| formula | space group | experiment | theory | volume per atom [A^3/atom] |
|---|---|---|---|---|
| La$_{2}$RuCu | Fm-3m, cubic | - | r2SCAN meta-GGA | 23.1 |
| C14 PrMn2 | P63/mmc | - | r2SCAN meta-GGA | 21.8 |
| YFeGa$_{3}$ | Pm-3m, cubic | - | r2SCAN meta-GGA | 17.2 |
| orcelite (Ni$_{5}$As$_{2}$) | - | volume = 12.02 Å³/atom (diffraction) | r2SCAN meta-GGA | 11.7 |
| CoPaI6 | P-31m | - | r²SCAN+U+rVV10 | 38.4 |
| CsYZnTe$_{2}$Se | Cmcm, orthorhombic | - | r²SCAN+rVV10 | 32.9 |
| TaMnFeGe | F-43m, cubic | - | r2SCAN meta-GGA | 12.7 |
| SrLaCuAlO$_{5}$ | Pbcm, orthorhombic | - | r²SCAN+U | 13.3 |
| Ca$_{2}$LaCu$_{2}$ | P4/mbm, tetragonal | - | r2SCAN meta-GGA | 26.5 |
| Hf$_{6}$MnZn$_{5}$ | Immm, orthorhombic | - | r2SCAN meta-GGA | 17.3 |
| Cu$_{2}$ZnMnTe$_{4}$ | I-42m, tetragonal | - | r²SCAN+rVV10 | 26.7 |
| Ce$_{2}$HoYN$_{4}$ | P2/m, monoclinic | - | r2SCAN meta-GGA | 15.4 |
| Ho$_{2}$Al | Pnma, orthorhombic | - | r2SCAN meta-GGA | 25.7 |
| In$_{5}$GaSn$_{4}$ | P4/mmm, tetragonal | - | r2SCAN meta-GGA | 26.2 |
| LiRa$_{2}$RuO$_{6}$ | Fm-3m, cubic | - | r2SCAN meta-GGA | 13.9 |
| TaPd$_{6}$Pt | I4/mmm, tetragonal | - | r2SCAN meta-GGA | 15.2 |
| Fe3Pt4Ag | P4/mmm | - | r2SCAN meta-GGA | 14.5 |
| Cs2NaGa3F12 | R-3m | - | r2SCAN meta-GGA | 15.7 |
| RhPdSn | Pnma, orthorhombic | - | r2SCAN meta-GGA | 16.2 |
| ZrNbAu | P4/nmm, tetragonal | - | r2SCAN meta-GGA | 19.2 |
| Co$_{3}$PaO$_{6}$ | P-1, triclinic | - | r²SCAN+U | 15.4 |
| Rh2GeSi | P21/m | - | r2SCAN meta-GGA | 14.4 |
| Ta6Nb3Te2S3 | P21/m | - | r2SCAN meta-GGA | 19.1 |
| H$_{3}$PO$_{4}$ | P2$_{1}$/c, monoclinic | volume = 10.14 Å³/atom (diffraction) | r²SCAN+rVV10 | 9.4 |